Computed values

[r²SCAN] tetragonal NaMnAs (P4/nmm): maximum on-site magnetic moment = 3.96 μ_B, magnetization = 0.00 T, FM stabilisation energy against the most favourable competing order = -460.6 meV per magnetic atom; vs experiment: ordered moment 4.01 μB (powder, for Mn, 14 K, neutron diffraction)